First-principles data

Cd5Se2Te3 (I-4m2) by RPBE -> average volume per atom 35.2 Å³ per atom
La3Ni2B2N3 (I4/mmm), +2.4% biaxial strain in the (001) plane by MACE-MPA-0 (machine-learned potential) -> E(ε) − E(0) 10.01 meV/atom, mean in-plane stress (negative in compression) 4.534 GPa
Na3VAs2Cl2 (Fmm2), at 2 GPa by GW (G₀W₀@PBE) -> computed bandgap energy 1.38 eV
ZrS2 (zirconium disulphide) (Fm-3m) by DFT-PBEsol (remark: without LO-TO splitting) -> top zone-centre optical mode 262 cm⁻¹; vs measured: ZrS2 (P-3m1): highest zone-centre phonon 335 cm⁻¹ (Raman at room temperature)
CuZn2GaS4 (I-42m), -1% uniaxial strain along [001] by PBE+rVV10L -> direction-averaged hole mass m_h (harmonic mean) 0.423 mₑ
2H-PbI2 (P-3m1), -2.25% biaxial strain in the (0001) plane by PBE+D3(BJ) -> average volume per atom 40.9 Å³ per atom; vs measured: unstrained PbI2 (P-3m1): volume 41.79 Å³/atom (diffraction)
ThNi2Ge2 (I4/mmm), +0.75% biaxial strain in the (001) plane by SevenNet-l3i5 (machine-learned potential) (remark: without LO-TO splitting) -> top zone-centre optical mode 225 cm⁻¹
MnAl (Pm-3m) by DFT-PBE (remark: not the ground state) -> max. atomic spin moment m_s 2.227 Bohr magnetons; vs measured: MnAl (τ, P4/mmm): ordered moment 1.94 μB (for Mn)